Computed values

- (001) cubic HfS$_2$ surface (No. 227), 5.1-Å-thick slab: r2SCAN surface energy γ 0.58 J/m²
- Sb6Se6Te2S (Cm): HSE06+D3 avg. distance from Te to its 3 NNs 2.958 Å, avg. distance from S to its 3 NNs 2.636 Å
- (10-10) hexagonal Sr$_2$Pt$_3$Zn$_6$ surface (No. 189), 13.3-Å-thick slab: r2SCAN surface energy γ 0.96 J/m²
- monoclinic Cs$_2$HOCl (No. 11): WC lowest ω$_{opt}$(Γ) (< 0 if imaginary) 25.55 cm^-1
- orthorhombic MnAlF$_5$ (No. 63), Ge at the Al position, substitution level 1/6: PBEsol highest spin magnetic moment among all atomic sites 4.264 Bohr magnetons
- trigonal PbRuTeO$_6$ (No. 149): MACE-MPA-0 (machine-learned potential) bulk elastic modulus 79 GPa
- anorpiment (As$_2$S$_3$) (No. 2): r2SCAN0 calculated width of the largest electronic gap close to E$_F$ 3.545 eV, calculated energy of the lowest unoccupied state relative to the highest occupied state 3.545 eV [experiment: As2S3 (amorphous): optical gap 2.4 eV (Tauc gap, bulk glass, approximate)]
- (10-11) rhombohedral Li$_6$UO$_6$ surface (No. 166), 15.5-Å-thick slab: r2SCAN E$_{vac}$ − E$_{CBM}$ 2.58 eV
- Sc2FeS4 (I41/amd), neutral Sc vacancy, 28-atom cell: HSE06 net spin magnetization integrated over the cell 19 Bohr magnetons
- orthorhombic NbO$_2$ (No. 62): PBEsol+DMFT largest lasting magnetic moment of any d shell in the paramagnetic regime 0.215 Bohr magnetons, largest instantaneous d-electron local moment 1.433 Bohr magnetons, m*/m$_{band}$ 1.195
- hexagonal Li$_2$Ba$_2$SbBi (No. 187), As at the Bi position, substitution level 1/4: HSE06 calculated width of the largest electronic gap close to E$_F$ 1.212 eV, calculated energy of the lowest unoccupied state relative to the highest occupied state 1.212 eV
- cubic Ba$_2$RuFeO$_6$ (No. 225): LDA (remark: not the ground state; doubtful) density of states within about 0.4 eV of the Fermi energy 0.520 states/eV per atom, spin polarisation near the Fermi level 25.49 %, highest spin magnetic moment among all atomic sites 3.529 Bohr magnetons
- monoclinic NiPt (No. 10): BEEF-vdW (remark: doubtful: it includes the strain energy of another functional's geometry) heat of formation -0.05 eV atom⁻¹ [experiment: NiPt (P4/mmm): formation enthalpy -19 kJ/mol (298 K, calorimetry)]
- CoCu2Al3 (P3m1), (11-20) surface, 6.8 Å film: PBEsol surface energy γ 1.60 J/m²
- rhombohedral TaW$_4$S$_9$Te (No. 160), neutral F at an interstitial site, 45-atom simulation cell: r2SCAN+rVV10 (remark: doubtful: the cells may differ in a second way, such as a distortion that only some of them made, so their differences needn't come from the stated change) largest atomic shift in the host crystal 1.807 Å
- Mg$_6$AuGa, thin (100)-oriented layer, film thickness ca. 7 Å, Miller indices {110} in the underlying tetragonal lattice, Cd substitution at the outermost Mg positions: HSE06 calculated VBM–CBM gap 0.00 eV